DFT results

Q: What does r2SCAN meta-GGA give for LaYSbO$_{2}$ (I4mm, #107)?
A: The mean atomic volume is 21 Å^3/atom.

Experimentally, Ir (Fm-3m) has a volume of 14.15 Å³/atom (diffraction).
Task: estimate the GFN1-xTB (tight binding) result for fcc Ir (Fm-3m, #225).
Answer: mean atomic volume 15 Å^3/atom